Calculated properties

## Ca3Al in Pm-3m
hybrid DFT (HSE06) results
remark: doubtful
average DOS within approximately ±0.2 eV of the Fermi level: 0.915 states/eV per atom

## Ag2 Be1 Br1 I3 in Cm
DFT (r2SCAN) results
remark: without LO-TO splitting
top zone-centre optical mode: 469 1/cm

## As1 F2 S2 Sb1 in Pmn2₁
r2SCAN+D3(BJ) results
minimum optical phonon frequency ω_min at the Γ point (imaginary modes negative): -196.1 1/cm

## antiperovskite Sc₃InN
mBEEF results
average DOS within approximately ±0.2 eV of the Fermi level: 0.493 states/eV per atom

## Ag1 Ga1 S1 Te1 in Cc
DFT (PBEsol) results
calculated energy gap: 0.52 eV

## CaY2InO in P4/mmm
hybrid DFT (HSE06) results
compression modulus: 75 GPa

## B2 Ba1 Rh3 in P6/mmm, -1% isotropic strain within the (0001) plane
hybrid DFT (HSE06) results
calculated energy gap: 0.00 eV

## Rh1 V1 Zn1 in P4/nmm, biaxially strained by -3% in the (001) plane, cell otherwise fixed
PET-OMAD-S (machine-learned potential) results
minimum optical phonon frequency ω_min at the Γ point (imaginary modes negative): 112.1 1/cm

## ε-Ag₃Sn, ε_[010] = -1.5%, uniaxial
HISS results
atomic volume: 18.9 A^3/atom
lab value: unstrained Ag3Sn (Pmmn): volume = 18.49 Å³/atom (diffraction)

## Al2 Bi3 Ga1 in Pmn2₁
vdW-DF3-opt2 results
remark: doubtful: it includes the strain energy of another functional's geometry
enthalpy of formation: 0.06 eV/atom

## Bi2 Cd1 Se2 Te2 in C2, keeping the CdIn₂Te₂Se₂ lattice
DFT (PBEsol) results
minimum optical phonon frequency ω_min at the Γ point (imaginary modes negative): -27.58 1/cm

## Ge1 Si1 Ti2 Y2 in P4mm
hybrid DFT (HSE06) results
remark: doubtful: it includes the strain energy of another functional's geometry
enthalpy of formation: -0.76 eV/atom

## Al2 B1 In1 N4 in P4̄2m, ε_[001] = +3.6%, uniaxial
TASK results
calculated energy gap: 3.16 eV

## C2 Nb1 Ta1 V2 in P3m1
MACE-MPA-0 (machine-learned potential) results
elastic tensor component C44: 46.63 GPa
Poisson's ratio from the Hill-averaged bulk and shear moduli: 0.356
polycrystalline P-wave velocity: 6.207 km s⁻¹
polycrystalline transverse sound velocity: 2.933 km s⁻¹
Debye temperature from elastic constants: 422.4 K

## As4 Ca4 Hg1 Zn3 in P1
DFT (r2SCAN) results
calculated energy gap: 0.68 eV

## Cd3 Se1 Te5 Zn3 in P3m1
DFT (PBEsol) results
remark: without LO-TO splitting
top zone-centre optical mode: 196 1/cm

## TaMoRhPt in Pmmm
PET-OMAD-S (machine-learned potential) results
atomic volume: 15.0 A^3/atom

## Al4 Cu1 Si1 in I4₁/amd
DFT (PBEsol) results
intrinsic resistivity at 300 K: 12.4 uOhm cm

## Hf2CoSn3 in Cmmm
DFT (r2SCAN) results
minimum optical phonon frequency ω_min at the Γ point (imaginary modes negative): -76.24 1/cm

## Ge2 Hf1 Ni2 in I4/mmm
DFT (r2SCAN) results
calculated energy gap: 0.00 eV

## Ca2 Sr1 Te3 in P3̄m1
DFT (r2SCAN) results
compression modulus: 38 GPa

## Mg2Al2Te4Se in P-3m1, -1% uniaxial strain along [1-100]
ωB97X results
calculated minimum direct band gap: 6.105 eV

## VMnFeSn in F-43m
PET-OMat-S (machine-learned potential) results
polycrystalline P-wave velocity: 6.043 km s⁻¹
polycrystalline transverse sound velocity: 3.204 km s⁻¹
Debye temperature from elastic constants: 449.8 K

## Co1 Pt3 in C2/m, biaxially strained by +3.6% in the (001) plane, cell otherwise fixed
PET-OMat-S (machine-learned potential) results
minimum optical phonon frequency ω_min at the Γ point (imaginary modes negative): 66.49 1/cm